DFT results

intermetallic TiPd₅Al₂ in I4/mmm; DFT-r2SCAN; volume: 14.5 Å³/atom
KSrB₃H₁₂ in Pna2₁; DFT-r2SCAN; volume: 10.8 Å³/atom
intermetallic NiRhPtZn in I4̄m2; DFT-r2SCAN; volume: 13.3 Å³/atom
KBiHgF6 in P-31c; DFT-r2SCAN; volume: 19.1 Å³/atom
Sb₂AsSe₂ in C2/m; r2SCAN+rVV10; volume: 26.6 Å³/atom
Ba₅Ge₃ (barium germanide) in P4/ncc; DFT-r2SCAN; volume: 38.2 Å³/atom; vs experiment: volume 37.54 Å³/atom (298 K, diffraction)
Ca3PdSn5 in P-62m; DFT-r2SCAN; volume: 26.1 Å³/atom
CaCu₂Si₂ (calcium copper silicide) in I4/mmm; DFT-r2SCAN; volume: 16.1 Å³/atom; vs experiment: volume 16.32 Å³/atom (diffraction)
intermetallic SrLaAu in Cmcm; DFT-r2SCAN; volume: 31.9 Å³/atom
Gd2(C3H2O6)3·6H2O in R32; r2SCAN+rVV10; volume: 10.2 Å³/atom
Sc5Pd4Ag in P4/mmm; DFT-r2SCAN; volume: 18.3 Å³/atom
La5Cu2Ag5 in C2/m; DFT-r2SCAN; volume: 25.8 Å³/atom
SrAu10Bi in Pmmm; DFT-r2SCAN; volume: 21.1 Å³/atom
Li₂CaZnF₆ (lithium calcium zinc fluoride) in R3; DFT-r2SCAN; volume: 11.1 Å³/atom
full-Heusler AlCrCo₂; DFT-r2SCAN; volume: 11.4 Å³/atom
intermetallic LaNiPtGa₂ in P4/nmm; DFT-r2SCAN; volume: 18.5 Å³/atom
YBi₃S₆ (yttrium bismuth sulfide) in P2₁/m; r2SCAN+rVV10; volume: 25.1 Å³/atom
Cs₂YNpO₆ (cesium yttrium neptunium oxide) in R3̄m; DFT-r2SCAN; volume: 18.6 Å³/atom
MoCs₂O₂S₂ in P2₁/c; r2SCAN+rVV10; volume: 28.2 Å³/atom
intermetallic Y₂AgAl₃ in Cm; DFT-r2SCAN; volume: 21.4 Å³/atom
intermetallic HfZn₂ in P6̄2m; DFT-r2SCAN; volume: 16.3 Å³/atom; vs experiment: HfZn2 (Fd-3m): volume 16.34 Å³/atom (diffraction)
CsK2Au3As2 in R-3m; r2SCAN+rVV10; volume: 28.1 Å³/atom
intermetallic HfZr₃Ga₂ in Fmm2; DFT-r2SCAN; volume: 20.1 Å³/atom
intermetallic NbCoCuAl in F4̄3m; DFT-r2SCAN; volume: 13.4 Å³/atom